| compound | symmetry | case | functional | remark | result | measured |
|---|---|---|---|---|---|---|
| WMoSe2Te2 | #187 | Sb_Mo, 1 in 4 | rev-vdW-DF2 | doubtful | total magnetization of the cell 0.150 Bohr magnetons; highest spin moment of any atom 0.041 Bohr magnetons | - |
| MgLiN | #44 | neutral H_i, under -2.4% of biaxial strain in the (110) plane, 24-atom cell | PBE | - | largest host-atom relaxation distance 0.051 Å | - |
| TiNbCoRu | Imma | - | PBEsol | - | net magnetic moment μ 0.38 μB per atom | - |
| L11 NiCu | R-3m | (11-20) surface, 7.5 Å film | SevenNet-0 (machine-learned potential) | - | surface energy σ 1.73 J/m2 | - |
| GeSi2N4 | P21/m | (010) surface, 4.4 Å film | PBEsol | - | average distance from each atom to its closest neighbor 1.700 Å; film thickness (nucleus to nucleus) 3.671 Å; minimum distance between any two atoms 1.616 Å | - |
| tetragonal CsAgCl2 | - | - | r2SCAN | - | calculated energy gap 2.84 eV | CsAgCl2 (Cmcm): optical gap 4.17 eV (powder, UV-vis spectrum) |
| TiVI6 | #162 | neutral C_i, 24-atom cell | PBE | - | electronic DOS in a window of about ±0.4 eV centered on the Fermi energy 0.539 states/eV per atom; spin polarisation near the Fermi level 59.93 %; total magnetization of the cell 6.609 Bohr magnetons; highest spin moment of any atom 2.328 Bohr magnetons | - |
| Pb3ZrHfSnO9 | #6 | - | MACE-MPA-0 (machine-learned potential) | - | formation enthalpy -2.29 eV/atom | - |
| δ-hafnium(III) nitride(001) surface | - | 20.4 Å film | PBE | - | work function 2.23 eV | HfN (Fm-3m): work function 3.7 eV |
| Ga13C2 | - | (0001) surface slab, about 12 Å thick, with In for the outermost Ga | PBEsol | - | average distance from each atom to its closest neighbor 2.183 Å; z_max − z_min of the atomic positions 11.18 Å; first-neighbor distance from a substitutional site to the film's host atoms 2.182 Å | - |
| carborundum | #194 | neutral v_Si, 36-atom cell, Si-rich | revPBE | doubtful: it includes the strain energy of another functional's geometry | E_f 1.88 eV | - |
| HfSeTe | P3m1 | sheet, 3 layers | vdW-DF2 | doubtful | work function 5.02 eV | - |
| In3GaSbP3 | #160 | - | LDA | - | density 5.128 g/cc; average distance from each atom to its closest neighbor 2.471 Å; a 8.300 Å; c lattice constant 10.24 Å; average distance between In and its 4 nearest neighbours 2.588 Å; average distance between Ga and its 4 nearest neighbours 2.440 Å | - |
| lithium gallium disulfide | #164 | P_S, 1 in 18 | PBEsol | - | substitutional energy 2.39 eV | - |
| Co3NiFe8 | #221 | As_Fe, 1 in 16 | PBEsol | - | electronic DOS in a window of about ±0.4 eV centered on the Fermi energy 0.889 states/eV per atom; spin polarisation near the Fermi level -45.09 %; total magnetization of the cell 50.31 Bohr magnetons; highest spin moment of any atom 2.704 Bohr magnetons | - |
| Cd2ZnTe3 | #119 | - | PBE | - | formation enthalpy -0.45 eV/atom | - |
| wurtzite gallium monoarsenide(10-10) surface | - | 13.8 Å film | rSCAN | - | valence band maximum below the vacuum level 5.16 eV | GaAs (F-43m): ionisation energy 5.4 eV (clean surface prepared in UHV, approximate) |
| vacancy-ordered double perovskite cesium chlorostannate(111) surface | #225 | 18.6 Å film | revPBE | - | valence band maximum below the vacuum level 6.77 eV | - |
| HfZrSe2Te2 | Pm | sheet, 1 layer | PBEsol | - | work function 4.96 eV | - |
| TiSiC2 | P63mc | neutral C interstitial, 32-atom cell | HSE06 | - | calculated max. energy gap near E_F 0.907 eV; calculated energy of the lowest unoccupied state relative to the highest occupied state 0.907 eV | - |
| tin(IV) oxide | - | (100) surface slab, about 7 Å thick, with Se for the outermost O | PBE | - | electronic DOS in a window of about ±0.2 eV centered on the Fermi energy 0.189 states/eV per atom | - |
| ZrTiTe4 | #10 | - | PBE+D3(BJ) | - | mean interlayer distance 6.447 Å | - |
| CuAl2-type CrSb2 | I4/mcm | (101) surface, 4.3 Å film | MACE-MPA-0 (machine-learned potential) | - | surface energy σ 0.44 J/m2 | - |
| Ti3Ta3C4Si2 | #156 | Hf_Ta (site 3 of 3), 1 in 12 | PET-OMAD-S (machine-learned potential) | - | substitutional energy -0.29 eV | - |